Calculated properties

When CoTaSi2 (Pnnm) is calculated with r²SCAN (remark: the magnetic order is undecided), the maximum local moment m_max is 0.50 μ_B, the magnetisation μ_0M is 0.08 T, the abs(P(E_F)) is 15 % and the energy advantage of parallel spin alignment over the best alternative arrangement is 2 meV per magnetic atom.
When FePO4 (C2) is calculated with r2SCAN+U, the maximum local moment m_max is 3.39 μ_B, the magnetisation μ_0M is 0.00 T and the energy advantage of parallel spin alignment over the best alternative arrangement is -8.3 meV per magnetic atom. When FePO4 (Pnma) is measured, the ordered moment is 4.15 μB (for Fe, at 2 K, by neutron diffraction, on a powder).